DFT results

Within LDA, Ge4SSe3 (Pmm2) (at 3 GPa) (remark: doubtful: the gap is so narrow that the bands may be crossed or inverted) is found to have a calculated Eg of 0.1 eV. In the lab, GeS0.25Se0.75 (alloy, Pnma) shows a band gap of 1.27 eV (nanostructure, diffuse reflectance).
LaZn (Pm-3m) was studied in RPBE, where its density of electronic states g(E) within roughly 0.2 eV on either side of the Fermi level equals 1.059 states/eV per atom and its average vF equals 3.919 10⁵ m/s.
Sn4As3 (R-3m) was studied in MS2, where its cell volume per atom equals 24 Å³ per atom. In the lab, it shows a volume of 24.76 Å³/atom (diffraction).
TiMoCu4 (F-43m) was studied in PBEsol, where its crystal density equals 8.629 g/cm^3, its average nearest-neighbor distance equals 2.519 angstrom, its unit-cell edge length a equals 6.741 angstrom and its average Cu-site bond length (6 nearest neighbors) equals 2.383 angstrom.
AgCuCl2 (P-4m2) was studied in vdW-DF-cx (remark: doubtful: it relaxed to a cell whose proportions differ from the given one's by over 8%), where its harmonic mean of the directional hole effective masses equals 2.148 mₑ.
Sc3Al2N5 (C2/m) was studied in MACE-MPA-0 (machine-learned potential), where its GH equals 138.0 GPa and its modulus of elasticity (Hill average) equals 341.4 GPa.
In4Ga2P3As3 (Cm) was studied in r2SCAN, where its CBM effective mass equals 0.05 mₑ.
WMoN2 (P3m1) (biaxially strained by +2% in the (10-10) plane) was studied in r2SCAN, where its calculated Eg equals 0.0 eV.
Within LDA, Pb2SnTiO6 (Fm-3m) is found to have a harmonic mean of the directional hole effective masses of 0.498 mₑ and a structural energy difference relative to the P4mm form of 16.67 meV/atom.
Within PBEsol, Ba2CoCuO6 (P-3m1) (uniaxial strain ∥ [0001]: -1.5%) (remark: doubtful) is found to have a mean transverse strain ε_trans of 0.291 %.
NaSn3 (Pm-3m) was studied in PBEsol, where its GH equals 12.89 GPa, its modulus of elasticity (Hill average) equals 35.25 GPa, its single-crystal elastic constant C11 equals 57.31 GPa, its single-crystal elastic constant C12 equals 37.73 GPa, its single-crystal elastic constant C44 equals 15.50 GPa and its νH equals 0.367.
W3MoS8 (P-6m2) (-4.5% (0001) biaxial strain, out-of-plane dimension fixed) was studied in GFN1-xTB (tight binding), where its E_strain equals 54.90 meV/atom and its mean biaxial stress (tension positive) equals -12.57 GPa.
WRu3 (Pm-3m) was studied in MACE-MPA-0 (machine-learned potential), where its bulk modulus B0 equals 320 GPa.
Within PBE+D3(BJ), BeGeS3 (R3m) (biaxially strained by -0.8% in the (0001) plane) is found to have a cell volume per atom of 18 Å³ per atom.
Within PBEsol, Cd4SeTe3 (R3m) (at 6 GPa) is found to have a calculated minimum direct band gap of 0.605 eV.
Within LDA, InBN2 (Pmm2) is found to have a calculated Eg of 0.0 eV.
Sc2BN3 (P3m1) was studied in B3LYP, where its calculated minimum direct band gap equals 3.550 eV.
Within PBE, a sheet of VSe2 (-3% uniaxial strain along a shortest lattice vector) is found to have an E_vac − EF of 5.0 eV.
ScGe2SbTe5 (P3m1) (uniaxial strain ∥ [1-100]: +0.8%) was studied in rev-vdW-DF2, where its E_strain equals 0.330 meV/atom and its uniaxial stress (tension positive) equals 0.482 GPa.
SrTe2 (Pa-3) was studied in PET-OMat-S+D3(BJ) (machine-learned potential), where its bulk modulus B0 equals 26 GPa.
Within HSE06@PBE, HfZrGe2O8 (I-4) (biaxially strained by +2% in the (001) plane) is found to have a calculated Eg of 5.6 eV.
NbW2Mo (Pm) (at 2 GPa) was studied in r2SCAN, where its longest Mo bond length in the first coordination shell equals 2.785 angstrom and its relative volume variation equals -0.724 %.
Within r2SCAN, an ultrathin sheet of SnSSe (remark: doubtful) is found to have an ionisation energy of 6.3 eV.
CoAuAl6 (P-6m2) was studied in r2SCAN, where its calculated Eg equals 0.0 eV.